According to r2SCAN, La2Sc3Ni5 (space group P63/mmc) has a V/N of 20.2 Å^3/atom. According to r²SCANh, GaLiGeSiN4 (space group I-4) has a V/N of 10.3 Å^3/atom. At the r²SCAN+U level, Mn2Y2O7 (space group Fd-3m) shows a V/N of 11.1 Å^3/atom. As measured, it has a volume of 11.03 Å³/atom (diffraction). At the r2SCAN level, Mn2Li2GeTe5 (space group Cmc21) shows a V/N of 31.1 Å^3/atom.